Computed values

According to HSE06, Tl2PbO3 (space group Cmcm) (on the lattice of Cs2PbO3) has a theoretical smallest direct gap of 1.426 eV.
At the HSE06@PBE level, tetragonal RbGa$_{3}$ (space group I-4m2, no. 119) (remark: doubtful: the step to a band edge, which was taken from another method's bands, may not hold here) shows a theoretical smallest direct gap of 0.539 eV.
According to LDA, orthorhombic ordered In$_{0.25}$Sc$_{0.75}$N (space group Pmm2, no. 25) has a theoretical smallest direct gap of 1.539 eV.
At the WC level, monoclinic TaVMoO$_{8}$ (space group Cm, no. 8) ((100) biaxial strain, ε = -3%) shows a theoretical smallest direct gap of 1.641 eV.
According to B3LYP, cubic K2SiF6 (space group Fm-3m) (+2% biaxial strain in the (001) plane) has a theoretical smallest direct gap of 9.425 eV. Measurements on unstrained K2SiF6 (Fm-3m) find an optical gap of 9.6 eV (powder, 7.3 K, exciton peak in synchrotron VUV luminescence excitation spectrum).
According to HSE06@PBE, CuAu-ordered AlInAs2 (space group P-4m2) has a theoretical smallest direct gap of 1.396 eV.
According to HSE06@PBE, hexagonal LuGaO$_{3}$ (space group P6$_{3}$/mmc, no. 194) (under +2.25% shear between [0001] and [11-20]) has a theoretical smallest direct gap of 4.267 eV.
According to PW91, rhombohedral ScZnAlO$_{4}$ (space group R3m, no. 160) has a theoretical smallest direct gap of 3.317 eV.
According to HSE06, rhombohedral Sb$_{2}$S$_{3}$ (space group R-3m, no. 166) has a theoretical smallest direct gap of 0.555 eV. As measured, Sb2S3 (Pnma) has a smallest direct gap of 1.72 eV (single crystal, optical absorption).
According to HSE06, trigonal Hg$_{2}$ZnS$_{2}$Se (space group P3m1, no. 156) has a theoretical smallest direct gap of 0.444 eV.
According to PBEsol, trigonal ordered Mg$_{0.25}$Zn$_{0.75}$O (space group P3m1, no. 156) ((10-10) biaxial strain, ε = -1%) has a theoretical smallest direct gap of 0.968 eV. When Mg0.25Zn0.75O (alloy, wurtzite, P63mc) is measured, the band gap is 3.8 eV (film, 300 K, optical absorption).
At the HSE06@PBE level, rhombohedral Sb$_{2}$STe$_{2}$ (space group R3m, no. 160) shows a theoretical smallest direct gap of 0.644 eV.
At the HSE06@PBE level, hexagonal SiC (space group P6$_{3}$mc, no. 186) shows a theoretical smallest direct gap of 4.135 eV. In the lab, SiC (3C, F-43m) shows a smallest direct gap of 6.0 eV (298 K).
According to HSE06@PBE, WMoS2Se2 (space group P3m1) (-2% biaxial strain in the (0001) plane) has a theoretical smallest direct gap of 1.940 eV. Measurements on WMoS2Se2 (alloy, P63/mmc) find an optical gap of 1.74 eV (nanostructure, UV-Vis absorbance).
According to PBE0@PBE, Ruddlesden-Popper Ba2SnO4 (space group I4/mmm) (-3.6% biaxial strain in the (001) plane) has a theoretical smallest direct gap of 5.337 eV.
At the HSE06 level, an atomically thin sheet of ZrSSe shows a theoretical smallest direct gap of 1.402 eV.
According to MS2, WS2 (space group P63/mmc) (+3.6% biaxial strain in the (0001) plane) has a theoretical smallest direct gap of 1.480 eV. In experiments on WS2 (P63/mmc), the smallest direct gap is 1.97 eV (roughly, as the A exciton's energy, at an unstated temperature, by spectroscopic ellipsometry, on exfoliated multilayer flakes).
According to HSE06, trigonal SrCdZnAs$_{2}$ (space group P3m1, no. 156) (+3% (0001) biaxial strain, out-of-plane dimension fixed) has a theoretical smallest direct gap of 0.629 eV.
According to PBEsol+D3(BJ), trigonal CaH$_{2}$O$_{2}$ (space group P-3m1, no. 164) ((0001) biaxial strain, ε = +1.5%) has a theoretical smallest direct gap of 3.988 eV.
At the GW (G0W0 from PBEsol) level, orthorhombic ordered W$_{0.25}$Mo$_{0.75}$S$_{2}$ (space group Pmm2, no. 25) shows a theoretical smallest direct gap of 2.012 eV.
According to LDA, KAlO2 (space group Fd-3m) has a theoretical smallest direct gap of 2.867 eV.
According to HSE06@PBE, BaPO3 (space group P21/c) (+3% uniaxial strain along [100]) has a theoretical smallest direct gap of 6.549 eV.
At the PBEsol level, trigonal ordered In$_{0.5}$Ga$_{0.5}$N (space group P3m1, no. 156) (-1.2% axial strain in the [0001] direction) shows a theoretical smallest direct gap of 0.371 eV. Measurements on In0.5Ga0.5N (alloy, wurtzite, P63mc) find a band gap of 1.75 eV (film, 295 K, optical absorption).
According to r2SCAN+rVV10, tetragonal CsPbBr$_{2}$Cl (space group P4/mmm, no. 123) ((110) biaxial strain, ε = -1%) has a theoretical smallest direct gap of 1.570 eV. In the lab, unstrained CsPbBr2Cl (alloy, Pnma) shows a band gap of 2.59 eV.